- MoPt2-type Pt2V (Immm): r2SCAN+D4 μ_spin(V) 1.06 μ_B
- C15 V2Zr: HSE06+D3 μ_spin(V) 1.66 μ_B
- potassium vanadium oxide (KV4O10) (Cmcm): B3LYP μ_spin(V) 0.32 μ_B
- cubic V4GaS8: revPBE μ_spin(V) 1.09 μ_B; vs observed: V4GaS8 (rhombohedral lacunar spinel, R3m): ordered moment 0.22 μB (for V, 1.5 K, powder neutron diffraction)